{"formula": "α-aluminum hydride", "case": "+1% strain applied along the [0001] axis", "xc": "PET-OMAD-S (machine-learned potential)", "mean atomic volume [Å³/atom]": 8.1, "expt.": "unstrained AlH3 (Pnnm): volume 9.52 Å³/atom (293 K, diffraction)"}
{"formula": "ordered MoSe1.5Te0.5", "sg": "P3m1, no. 156", "case": "under uniaxial strain of +1% in the [11-20] direction, other dimensions fixed", "xc": "vdW-DF-C09", "computed smallest direct gap [eV]": 1.011, "expt.": "MoSe1.5Te0.5 (alloy, P63/mmc): optical gap 1.42 eV (1 layer, photoluminescence peak)"}